First-principles data

Compound & Symmetry & Case & Functional & Remark & Result & expt. \\
\hline
Na$_4$FeO$_3$ & Cc & uniaxial [001] strain of +2% & PBEsol & - & magnetization M 0.50 Bohr magnetons per atom & - \\
TiMo2TaTe8 & Pmm2 & - & r2SCAN+rVV10 & - & density ρ 7.571 g/cm^3; average nearest-neighbor distance 2.739 Å; unit-cell parameter a 3.618 Å; lattice parameter b 13.84 Å; cell parameter along the c axis 6.315 Å; average of the 3 shortest interatomic distances from the Te site 2.754 Å & - \\
AgCuCl$_2$ & P3m1 & (0001)-plane biaxial strain: +2.4% & PBE & - & unit-cell parameter a 4.040 Å; cell parameter along the c axis 6.759 Å; density ρ 4.210 g/cm^3; average nearest-neighbor distance 2.422 Å; minimum distance from Ag to its nearest neighbors 2.579 Å; largest Ag–ligand distance in the first coordination shell 2.619 Å & - \\
gamma-GaSe & R3m & +2% biaxial strain in the (0001) plane & HSE06@PBE & - & theoretical band-gap energy 1.11 eV & unstrained GaSe (R3m): band gap = 2.0 eV \\
m-HfO$_2$ & - & (001)-plane biaxial strain: -1% & PET-OMat-S (machine-learned potential) & - & strain energy 2.969 meV atom⁻¹; mean in-plane stress σ$_∥$ (positive = tensile) -4.130 GPa & - \\
BaFe2HfO6 & R3 & -3.6% biaxial strain in the (0001) plane, other dimensions held & PBEsol & - & average nearest-neighbor distance 1.992 Å; minimum distance from Ba to its nearest neighbors 2.543 Å; largest Ba–ligand distance in the first coordination shell 2.728 Å & - \\
ReSSe & P6$_3$mc & - & PBE+D3(BJ) & - & enthalpy of formation -0.27 eV atom⁻¹ & - \\
Ga$_5$BAs$_6$ & P3m1 & - & PBEsol & - & enthalpy of formation -0.15 eV atom⁻¹ & - \\
cubic SrTiO$_3$ & Pm$\bar{3}$m & uniaxial [001] strain of -0.5% & AM05 & - & wavenumber of the lowest-lying optical phonon at the Brillouin zone centre (negative if imaginary) -95.74 cm^-1 & - \\
HfZrGe2O8 & C222 & - & SevenNet-l3i5 (machine-learned potential) & - & mean atomic volume 12.8 Å^3/atom & - \\
β-tin Si & I4$_1$/amd & - & PBE & - & wavenumber of the lowest-lying optical phonon at the Brillouin zone centre (negative if imaginary) 133.5 cm^-1 & - \\
Pb$_3$ZrTi$_2$O$_9$ & Pmm2 & - & PW91 & - & mean atomic volume 13.9 Å^3/atom & - \\
TaNb$_3$CN$_3$ & Pmm2 & - & LAK & - & theoretical band-gap energy 0.00 eV & - \\
ordered Zn$_{0.5}$Hg$_{0.5}$S & P$\bar{4}$m2 & - & PBE+D4 & - & Debye temperature from elastic wave velocities 220.9 K & - \\
Cr$_2$VAs$_2$I$_2$ & C2/m & (001)-plane biaxial strain: -2% & PBEsol & doubtful: the run may have ended in a false, metastable or unconverged electronic or spin state & mean atomic volume 21.3 Å^3/atom & - \\
ordered SrHf$_{0.5}$Zr$_{0.5}$O$_3$ & I4/m & - & PBE & - & wavenumber of the lowest-lying optical phonon at the Brillouin zone centre (negative if imaginary) -72.77 cm^-1 & - \\